Al₂Cu₂Hg₄Se₅Te₃ [Pm, no. 6]
functional: DFT (PBEsol)
volume: 26.9 Å³ per atom

Sc3RhGa3Si2 [P-62m]
functional: r2SCAN meta-GGA
volume: 16.8 Å³ per atom

Y6PdBi2 [P-62m]
functional: DFT (PBEsol)
volume: 27.4 Å³ per atom

HfTe₃Ti₂ [P6̄2c, no. 190]
functional: r2SCAN meta-GGA
volume: 22.1 Å³ per atom

C₃Ge₅ [I4̄2m, no. 121]
functional: DFT (PBEsol)
volume: 14.3 Å³ per atom

F₈SiSr₂ [C2/m, no. 12]
functional: HSE06 hybrid DFT
volume: 14.4 Å³ per atom

AgAs₃Ge₂ [Cc, no. 9]
functional: DFT (PBEsol)
volume: 23.6 Å³ per atom

CF₂Ti₂ [P3̄m1, no. 164]
functional: r2SCAN+D3(BJ)
volume: 11.0 Å³ per atom

Mg₃O₈V₂ [R3̄m, no. 166]
functional: DFT (PBEsol)
volume: 11.2 Å³ per atom

Ba₂O₆SeSr [Fm3̄m, no. 225]
functional: PET-OMat-S+D3(BJ) (machine-learned potential)
volume: 14.9 Å³ per atom

PbSe₆SrZr₂ [Pmn2₁, no. 31]
functional: DFT (PBEsol)
volume: 25.0 Å³ per atom

Fe₂Ir₄Pt₃ [C2/m, no. 12]
functional: HSE06 hybrid DFT
remark: not the ground state; doubtful
volume: 14.2 Å³ per atom

AgAuBa₄N₂Rh₂ [I4/mmm, no. 139]
functional: PET-OMat-S (machine-learned potential)
volume: 25.9 Å³ per atom

GaInRh₃S₂ [R3̄m, no. 166]
functional: AM05
volume: 16.5 Å³ per atom

Ag2Cu3Al8 [Cmmm]
functional: r2SCAN+SOC
volume: 16.1 Å³ per atom

Ba3BiO [R-3m]
functional: DFT (PBEsol)
volume: 30.9 Å³ per atom

AsO₃Sb [P2₁/c, no. 14]
functional: MACE-MPA-0+D3(BJ) (machine-learned potential)
volume: 16.5 Å³ per atom
expt.: volume = 16.22 Å³/atom (diffraction)

La2SnPbO2 [P4mm]
functional: r2SCAN+rVV10
volume: 23.5 Å³ per atom

CrF₈Sc₂ [C2/m, no. 12]
functional: PET-OMat-S (machine-learned potential)
volume: 13.4 Å³ per atom

BiCaO₃ [P2₁/c, no. 14]
functional: MACE-MPA-0 (machine-learned potential)
volume: 14.8 Å³ per atom

AsCdCs₂K₂P [R3m, no. 160]
functional: SevenNet-l3i5 (machine-learned potential)
volume: 43.6 Å³ per atom

Pd₂Pt₃Te [C2/m, no. 12]
functional: PET-OMat-S (machine-learned potential)
volume: 16.7 Å³ per atom

AuBi₂Cs₃Rb₂ [R3̄m, no. 166]
functional: DFT-LDA
volume: 40.1 Å³ per atom

KSnH [Ama2]
functional: PET-OMat-S+D3(BJ) (machine-learned potential)
volume: 26.5 Å³ per atom